Simulation summary

formula & symmetry & system & expt. & functional & remark & result \\
\hline
K$_4$BeP$_2$ & R$\bar{3}$m & - & - & G₀W₀@r2SCAN & - & min. E$_g$^dir (G0W0, r2SCAN start) 2.53 eV; E$_g$,dir − E$_g$ (G0W0 on r2SCAN) 0.03 eV \\
TlGeBrF$_2$ & P2$_1$/m & - & - & r2SCAN+rVV10 & - & average volume per atom 23.4 Å3/atom \\
LaTiGe$_3$ & P6$_3$/mmc & - & - & DFT (r2SCAN) & - & magnetic moment 0.00 μB/atom \\
TlSrPS$_4$ & Pnma & - & volume = 25.50 Å³/atom (293 K, diffraction) & r2SCAN+rVV10 & - & average volume per atom 25.4 Å3/atom \\
Pb$_2$TiSnO$_6$ & I4mm & - & - & hybrid DFT (HSE06) & - & theoretical smallest direct gap 3.79 eV \\
I-copper tungsten sulfide & - & - & - & DFT (r2SCAN) & - & electron band mass 1.20 mₑ \\
LiCaP & P4/nmm & - & - & an independent-particle absorption spectrum (r2SCAN+rVV10, shifted to HSE06's gap) & - & maximum theoretical power conversion efficiency (PCE) of a solar absorber layer 100 nm thick 16.5 %; optical birefringence at 589 nm 0.069; real refractive index (589 nm) 2.93; theoretical absorption onset relative to the band gap 0.07 eV \\
Cs2CdP2O7 & Pnma & - & - & DFT (r2SCAN) & - & theoretical band gap 4.18 eV \\
Na8PdBi7Sb2 & Pm & - & - & DFT (r2SCAN) & - & average volume per atom 27.3 Å3/atom \\
Mg$_3$Pd$_3$InSb$_2$ & P3m1 & - & - & r2SCAN, from the optical spectrum & - & free-carrier plasma frequency ω$_p$ 4.90 eV \\
SmSiBO$_5$ & P3$_1$ & - & - & hybrid DFT (HSE06) & 4f levels left out & theoretical band gap 7.21 eV \\
Cs$_3$(CO$_3$)F & R$\bar{3}$c & - & - & at 0 K, the Pockels tensor & - & maximum r$_{ij}$^S 0.00 pm/V; maximum clamped EO figure of merit n³r/ε$_r$ (ε$_r$ in the field direction) 0.00 pm/V; constant-strain EO figure of merit n³r in the most favorable direction 0.0 pm/V \\
Bi2Ga2Se5 & P-3m1 & temperature: 300 & - & Boltzmann equation in PET-MAD (on a structure that the potential relaxed and DFT didn't) & - & average κ$_L$ at room temperature (MLIP, BTE) 3.50 W/m-K; largest principal value of the lattice thermal conductivity tensor at room temperature (machine learning interatomic potential, phonon BTE) 5.20 W/m-K; lattice contribution to the thermal conductivity at room temperature, minimized over direction (Boltzmann equation, ML interatomic potential) 0.30 W/m-K; lattice thermal conductivity anisotropy ratio κ$_{max}$/κ$_{min}$ at room temperature (BTE, machine-learned potential) 20.20; average lattice thermal conductivity without isotope scattering at room temperature from the Boltzmann transport equation with a machine-learned interatomic potential 3.60 W/m-K; phonon ⟨Γ/ω⟩ at room temperature (MLIP, BTE) 2.5 % \\
V$_3$Te$_4$ & C2/m & - & - & DFT (PBEsol) & - & largest atomic magnetic moment 1.65 Bohr magnetons; spontaneous magnetization 0.00 T; abs((N_↑ − N_↓)/(N_↑ + N_↓)) at E$_F$ 0.0 %; energetic preference for ferromagnetism over the lowest-lying alternative ordering -53 meV per magnetic atom \\
S$_2$I$_2$ & C2 & - & - & hybrid DFT (HSE06) & - & theoretical smallest direct gap 2.54 eV \\
Tl$_3$BiF$_6$ & P$\bar{6}$ & - & - & DFT (r2SCAN) & - & magnetic moment 0.00 μB/atom \\
Cs$_3$BiO$_4$ & Pnma & - & - & hybrid DFT (HSE06) & - & theoretical band gap 3.63 eV \\
GeTe (germanium monotelluride) & I4mm & - & - & DFT (r2SCAN) & - & theoretical Kane energy E$_P$ of the lowest direct interband transition 6.60 eV; theoretical absorption onset relative to the band gap 0.19 eV \\
WO$_3$ (tungsten(VI) oxide) & P6mm & - & WO3 (P21/c): formation enthalpy = -842.9 kJ/mol & r2SCAN+U & - & ΔH$_f$ -2.18 eV per atom \\
InPb & R-3m & - & - & DFT (r2SCAN) & - & average volume per atom 29.1 Å3/atom \\
La$_5$Pt$_3$Al$_2$ & I2$_1$3 & - & - & a learned potential, at 300 K with vibrations, on a structure that the potential relaxed and DFT didn't & - & mean atomic volume at room temperature from a machine-learned force field with lattice vibrations 25.81 Å3/atom \\
SrPt3As & P4mm & - & - & DFT (r2SCAN) & - & magnetic moment 0.00 μB/atom \\
LiYMgBr6 & P312 & - & - & r2SCAN+rVV10 & - & ρ$_{calc}$ 3.93 g/cm^3; decomposition energy ΔE$_d$ (compound minus competing phases) 0 meV atom⁻¹; crystal binding energy relative to isolated atoms 3.76 eV per atom \\
Ce2AsON & I-4m2 & - & - & DFT (r2SCAN) & - & magnetic moment 0.00 μB/atom \\
cubic indium(III) nitride & - & - & InN (P63mc): formation enthalpy = -17 kJ/mol & r2SCAN+rVV10 & - & ΔH$_f$ -0.14 eV per atom \\
NbW$_3$ & P4/mmm & - & - & PBEsol, at 300 K with vibrations & - & V(300 K) from PBEsol including phonons 16.15 Å3/atom \\
BaSi$_2$ (barium disilicide) & R$\bar{3}$m & - & BaSi2 (P-3m1): volume = 25.20 Å³/atom (diffraction) & DFT (r2SCAN) & - & average volume per atom 27.5 Å3/atom \\
Sr$_3$W$_2$O$_9$ & C2/c & - & - & DD-r2SCANH with spin-orbit coupling & - & theoretical band gap 5.13 eV \\
LiClF$_2$ & C2/m & - & - & DD-r2SCANH & - & DD-r2SCANH minimum direct gap minus fundamental gap 0.01 eV \\
Cs$_3$Pb$_2$I$_2$Br$_5$ & I4/mmm & - & - & r2SCAN+rVV10 & - & ρ$_{calc}$ 4.65 g/cm^3; decomposition energy ΔE$_d$ (compound minus competing phases) 18 meV atom⁻¹; crystal binding energy relative to isolated atoms 3.06 eV per atom \\
Ag$_5$GaO$_2$ & P$\bar{3}$m1 & - & - & DFT (r2SCAN) & - & average volume per atom 14.7 Å3/atom \\
Ni3GaAl4Si & P3m1 & - & - & DFT (r2SCAN) & - & solar-weighted absorptance of a planar surface 28 %; −Re(ε)/Im(ε) at a wavelength of 633 nm 1.45; R(633 nm) 68 %; luminous transmittance in daylight (10 nm film) 53 % \\